Compound  Space group  Case  Method  Result  experiment
Ta2CoCuSn2  P3m1  on the lattice of Hf2CoCuSn2  DFT-PBEsol  nearest-neighbor distance averaged over all atoms 2.580 Å; average Ta-site bond length (first coordination sphere) 3.000 Å  -
AgCd2AlTe4 (silver cadmium aluminum telluride)  P1  -  DFT-PBEsol  energy relative to the Pmm2 ordering -8.616 meV atom⁻¹  -
ZrGeSi2O8  C2/m  -  DFT-r2SCAN  harmonic average of the effective mass of holes over crystal directions 1.510 m0  -
HAsTe3  R-3  at 2 GPa  PBE+D4  calculated E_g 0.00 eV  -
sodium metaniobate  Amm2  -1% uniaxial strain along [010]  HSE06@PBE  calculated direct band gap 4.818 eV  unstrained NaNbO3 (Pbcm): smallest direct gap 4.45 eV (295 K, spectroscopic ellipsometry)
germanium(II) sulfide  R3m  -  PET-OMAD-S (machine-learned potential)  elastic stiffness constant C44 50.40 GPa; Poisson's ratio from the Hill-averaged bulk and shear moduli 0.244; longitudinal wave velocity of the polycrystalline aggregate 4.561 km s⁻¹; transverse wave speed c_T in a polycrystalline solid 2.653 km s⁻¹; Θ_D (elastic) 325.6 K  -
YSc2N3 (yttrium scandium nitride)  I4/mmm  -  PET-OMat-S (machine-learned potential)  elastic stiffness constant C44 138.9 GPa; Poisson's ratio from the Hill-averaged bulk and shear moduli 0.194; longitudinal wave velocity of the polycrystalline aggregate 8.533 km s⁻¹; transverse wave speed c_T in a polycrystalline solid 5.260 km s⁻¹; Θ_D (elastic) 740.6 K  -
WFeCo3Cu3  P-4m2  -  DFT-PBE  electronic DOS in a window of about ±0.2 eV centered on the Fermi energy 0.958 states/eV per atom; spin polarisation near the Fermi level -34.74 %; maximum site-projected spin moment 2.753 μB  -